Simulation summary

| Crystal | Space group | Case | Theory | Remark | Result | experiment |
|---|---|---|---|---|---|---|
| Ga2GeNa2S6 | Fdd2 | geometry optimized with r2SCAN | DD-RSH-CAM with spin-orbit coupling | - | theoretical band gap 4.84 eV | band gap 3.1 eV (orthorhombic) |
| bütschliite C2CaK2O6 | - | - | BLYP | - | polycrystalline shear modulus G 19.7 GPa; polycrystalline elastic modulus E 50.1 GPa; isotropic Poisson's ratio 0.275; elastic stiffness coefficient c11 102 GPa; elastic stiffness coefficient c12 29.5 GPa; elastic stiffness coefficient c13 17.4 GPa | - |
| Na2O7Ti3 | P21/m | - | DFT-PBEsol | the highest polar mode's | TO phonon frequency at Γ 891 cm⁻¹ | - |
| cubic Hf3N4 | I-43d | - | LAK | - | E_f -1.68 eV per atom | - |
| B2 ScRh | Pm-3m | - | PET-OMat (a learned potential that was trained on PBE), at its own relaxed structure and not DFT's | - | E_f -1.00 eV per atom | formation enthalpy -189 kJ/mol |
| LiMgO4V | Cmcm | - | DFT-PBEsol | - | ε(0) 9.4 | static permittivity 9.1 (microwave dielectric measurement) |
| hexagonal CrH | - | - | optB86b-vdW | - | site-resolved spin magnetic moment of Cr 0.00 Bohr magnetons | - |
| LiCrGe2O6 | P21/c | - | DFT-PBE | - | site-resolved spin magnetic moment of Cr 2.31 Bohr magnetons | ordered moment 2.33 μB (monoclinic pyroxene, low-temperature, powder, for Cr, neutron diffraction) |
| Ag2Cs2S4Ti | P42/mcm | using the r2SCAN-rVV10 relaxed structure | PBE0 | - | theoretical minimum direct energy gap 3.59 eV | - |
| monticellite (CaMgO4Si) | - | - | DFT-PBEsol | - | elastic stiffness coefficient c33 222 GPa; elastic stiffness coefficient c44 60.7 GPa; elastic stiffness coefficient c66 49.2 GPa | - |
| RbSc(SeO3)2 | P63mc | - | DFT-r2SCAN | - | volume 16.8 A^3/atom | volume 16.57 Å³/atom (298 K, diffraction) |
| Li2O3Si | Cmc21 | - | B3LYP | - | theoretical minimum direct energy gap 7.79 eV | - |